At the GW (G₀W₀@PBEsol) level, zinc-blende ZnTe (-1.2% (001) biaxial strain) shows a calculated band gap Eg of 1.93 eV. Experimentally, unstrained ZnTe (zinc blende, F-43m) has a band gap of 2.25 eV. At the DFT-r2SCAN level, tetragonal ordered Ba₀.₅Sr₀.₅TiO₃ (space group P4/mmm) shows an effective mass of electrons of 0.61 m0. According to HSEsol, Cu2WS2Se2 (space group Fmm2) (at 6 GPa) has a calculated direct band gap of 1.767 eV. At the DFT-r2SCAN level, monoclinic ordered NiGe₀.₁₂₅Si₀.₈₇₅ (space group Pm) (+1.5% (100) biaxial strain) shows a maximum first-shell Ni–neighbour separation r_max of 2.831 Å and an out-of-plane strain ε⊥ for the (100) orientation of -1.553 %. According to DFT-PBEsol, La2NiO4 (space group I4/mmm) has a V/N of 13.9 Å³ per atom. Experiment gives it a volume of 13.61 Å³/atom (diffraction). At the PET-OMAD-S (machine-learned potential) level, hexagonal TeP₂ (space group P6₃/mmc) (with the lattice vectors of WP₂) shows a lowest optical phonon frequency at Γ (imaginary shown as negative) of -114.3 cm⁻¹. At the PET-MAD-S 1.6 (machine-learned potential) level, orthorhombic VTiGe₂Si₂ (space group F222) shows a lowest optical phonon frequency at Γ (imaginary shown as negative) of 131.4 cm⁻¹. At the DFT-PBE level, tetragonal ordered Si₀.₅Ge₀.₂₅Sn₀.₂₅ (space group P-4m2) (-1.2% (001) biaxial strain) (remark: doubtful: the gap is so narrow that the bands may be crossed or inverted) shows a calculated band gap Eg of 0.11 eV.